Calculated properties

Task: estimate the r²SCAN result for Li<sub>2</sub>CeAs<sub>2</sub> (space group P-3m1).
Answer: density 4.68 g/cm³, energy above competing phases 12 meV/atom and cohesive energy 3.72 eV/atom

Task: estimate the r2SCAN+rVV10 result for Li<sub>5</sub>EuGe<sub>2</sub> (space group R-3m) (remark: the magnetic order is undecided).
Answer: net moment 0.00 μB/atom

Q: What does vdW-DF2 give for niobium oxydichloride (space group C2)?
A: The volume is 21.8 Å³/atom.

Task: estimate the r2SCAN+rVV10 result for Rb2Nb2O5S (space group P4mm).
Answer: energy of formation -2.47 eV/atom

Q: What does PBE give for YBiSe3 (space group P21/m)?
A: The energy of formation is -1.12 eV/atom.

Q: What does PBE0 give for Rb<sub>2</sub>LiInF<sub>6</sub> (space group Fm-3m)?
A: The volume is 15.1 Å³/atom.

Task: estimate the HSE06 result for HfCuGeO (space group P4/nmm) (no spin).
Answer: energy of formation -1.35 eV/atom

Q: What does PBE give for La<sub>3</sub>Pd<sub>3</sub>Bi<sub>4</sub> (space group I-43d)?
A: The energy of formation is -0.87 eV/atom.

Q: What does HSE06 give for Rb3LuBr6 (space group R-3c)?
A: The computed band gap is 5.77 eV.

Q: What does r2SCAN+U give for NaCrF4 (space group C2)?
A: The largest atomic moment is 2.32 μB, the magnetisation is 0.00 T and the lead of parallel spins over the best other order is -3 meV per magnetic atom.

Q: What does r²SCAN give for EuZr4S5 (space group P-6m2)?
A: The volume is 18.9 Å³/atom.

Q: What does r2SCAN+U give for Cr<sub>2</sub>VWO<sub>8</sub> (space group Immm)?
A: The density is 6.30 g/cm³ and the energy above competing phases is 5 meV/atom.

Q: What does r2SCAN+U give for LiCoSO<sub>3</sub>F<sub>3</sub> (space group P-1)?
A: The volume is 14.1 Å³/atom.

Q: What does r²SCAN give for KNpIrH<sub>6</sub> (space group P4/nmm)?
A: The density is 7.01 g/cm³, the energy above competing phases is 21 meV/atom, the cohesive energy is 3.42 eV/atom and the states at Fermi level is 0.21 per eV per atom.

Q: What does r2SCAN+U give for Rb<sub>2</sub>CrF<sub>6</sub> (space group Fm-3m)?
A: The density is 3.66 g/cm³ and the energy above competing phases is 8 meV/atom.

Q: What does r²SCAN give for Fe<sub>3</sub>Co<sub>3</sub>SiP<sub>2</sub> (space group P-62m)?
A: The largest atomic moment is 2.51 μB, the magnetisation is 0.99 T, the size of the spin polarisation at Fermi level is 9 % and the lead of parallel spins over the best other order is 66 meV per magnetic atom.

Q: What does r2SCAN+rVV10 give for Rb<sub>2</sub>Te<sub>2</sub> (space group P-62m)?
A: The volume is 46.6 Å³/atom.

Q: What does a learned potential, on a structure that the potential relaxed and DFT didn't give for BFO (space group Pcca)?
A: The volume by a learned potential, on a structure that it relaxed and DFT didn't is 14.03 Å³ per atom, the formation energy by a learned potential, on a structure that it relaxed and DFT didn't is -1.444 eV per atom and the energy above rivals by a learned potential, on a structure that it relaxed and DFT didn't is 24 meV per atom.
In the lab, BiFeO3 (R3c) shows a volume of 12.46 Å³/atom (298 K, diffraction).

Task: estimate the r²SCAN result for SrTcO<sub>3</sub> (space group Pm-3m).
Answer: density 6.24 g/cm³ and cohesive energy 5.73 eV/atom

Task: estimate the r²SCAN result for ordered K<sub>0.5</sub>Li<sub>0.5</sub>N<sub>3</sub> (space group C2/m).
Answer: volume 14.5 Å³/atom

Q: What does r²SCAN give for IrHS<sub>2</sub> (space group Pnnm)?
A: The volume is 13.5 Å³/atom.

Q: What does r2SCAN+rVV10 give for BaMgHgAs<sub>2</sub> (space group Pnma)?
A: The net moment is 0.00 μB/atom.

Task: estimate the r2SCAN+rVV10 result for Ruddlesden-Popper cesium tetrachlorocadmate.
Answer: net moment 0.00 μB/atom

Q: What does DD-r2SCANH with spin-orbit coupling give for Sr<sub>2</sub>LuNbO<sub>6</sub> (space group P2<sub>1</sub>/c)?
A: The excess of the least direct gap over the band gap by DD-r2SCANH is 0.00 eV.